DFT results

According to r2SCAN+rVV10, YTl2NaCl6 (No. 14) has a volume per atom of 28 Å^3/atom.

According to r2SCAN, KSeF6 (No. 166) has a volume per atom of 15 Å^3/atom.

According to r2SCAN, PbPdYb (No. 189) has a volume per atom of 23 Å^3/atom.

According to r2SCAN+rVV10, NpPdI6 (No. 12) has a volume per atom of 39 Å^3/atom.

According to r2SCAN, Au2Ba7N2 (No. 12) has a volume per atom of 44 Å^3/atom.

According to r2SCAN, NiFeZr (No. 74) has a volume per atom of 14 Å^3/atom.

At the r2SCAN+rVV10 level, Y6Cs2N2Te7 (No. 12) shows a volume per atom of 32 Å^3/atom.

At the r2SCAN level, Au10Pt2Ca (No. 69) shows a volume per atom of 19 Å^3/atom.

At the r2SCAN+rVV10 level, Ba6Rh2PBr3 (C2/m) shows a volume per atom of 35 Å^3/atom.

According to r2SCAN, YPSe (No. 62) has a volume per atom of 21 Å^3/atom.

At the r2SCAN+rVV10 level, HfRb2Se3 (No. 63) shows a volume per atom of 34 Å^3/atom.

At the r2SCAN level, Zn8Pt2Co (No. 71) shows a volume per atom of 14 Å^3/atom.

According to r2SCAN, In2Nb13 (No. 2) has a volume per atom of 18 Å^3/atom.

According to r2SCAN, Sc6As5P (C2/m) has a volume per atom of 20 Å^3/atom.

According to r2SCAN, VO2F (P1) has a volume per atom of 12 Å^3/atom.

At the r2SCAN level, KFe2S2 (I4/mmm) shows a volume per atom of 19 Å^3/atom.

At the r2SCAN+U level, VP4O12 (No. 15) shows a volume per atom of 12 Å^3/atom.

According to r2SCAN, Ga2Mg3Ba4 (No. 12) has a volume per atom of 36 Å^3/atom.

According to r2SCAN, LiSr6Tl (I4/mmm) has a volume per atom of 46 Å^3/atom.

According to r2SCAN+rVV10, C20H18Br2O4 (No. 2) has a volume per atom of 10 Å^3/atom. As measured, it has a volume of 10.47 Å³/atom (100 K, diffraction).

According to r2SCAN+rVV10, WTa2Te4Se2 (No. 156) has a volume per atom of 26 Å^3/atom.

According to r2SCAN+U, Fe3(HPO4)4·4H2O (No. 14) has a volume per atom of 9 Å^3/atom. When it is measured, the volume is 9.61 Å³/atom (diffraction).

At the r2SCAN+rVV10 level, LaAgCsCl5 (No. 15) shows a volume per atom of 34 Å^3/atom.

According to r2SCAN, IrY2Si3 (No. 194) has a volume per atom of 19 Å^3/atom.